{"formula": "B1 NdP", "xc": "HSE06 hybrid DFT", "magnetic moment [μB per atom]": 1.55}
{"formula": "K2MnH6", "sg": "Fm-3m", "xc": "vdW-DF-cx+SOC", "magnetic moment [μB per atom]": 0.33}
{"formula": "full-Heusler FeCo2Ga", "xc": "GGA-PBEsol", "magnetic moment [μB per atom]": 1.25, "experiment": "saturation moment per atom = 1.26 μB"}
{"formula": "TiMoAl4", "case": "slab model of the (001) surface, thickness ≈ 12 Å, indexed as {001} in the underlying tetragonal cell", "xc": "MS1", "magnetic moment [μB per atom]": 0.01}